Computed values

Compound & Symmetry & System & Theory & Theoretical VBM–CBM gap [eV] & measured \\
\hline
N$_{2}$SiZn & R$\bar{3}$m & - & LDA & 2.14 & - \\
rock-salt BaSe & Fm$\bar{3}$m & +2% biaxial strain in the (001) plane, other dimensions held & GW (G0W0 from PBE) & 3.14 & unstrained BaSe (Fm-3m): band gap = 3.7 eV \\
antiperovskite Sr3NSb & Pm-3m & at 2 GPa & HSE06@PBE & 1.09 & Sr3NSb (Pm-3m) at ambient pressure: band gap = 1.15 eV (powder, diffuse reflectance) \\
AuGeLa & P6$_{3}$mc & - & LDA & 0.00 & - \\
rock-salt BrLi & - & - & LDA & 4.86 & band gap = 7.6 eV (NaCl structure) \\
hexagonal diamond Si & - & +1.5% uniaxial strain along [11-20], other dimensions held & HSE06 & 0.82 & unstrained Si (4-layer polytype, P63/mmc): band gap = 1.2 eV (optical transmission) \\
β-Li$_{3}$Sb & - & +5.4% shear strain between [001] and [110] & HSE06@PBE & 1.04 & unstrained Li3Sb (β, Fm-3m): band gap = 1.25 eV \\
high-pressure rhombohedral ClKO$_{3}$ & - & - & PBE+D3 & 4.53 & ClKO3 (P21/m): band gap = 8.0 eV (reflection and photoemission yield spectra) \\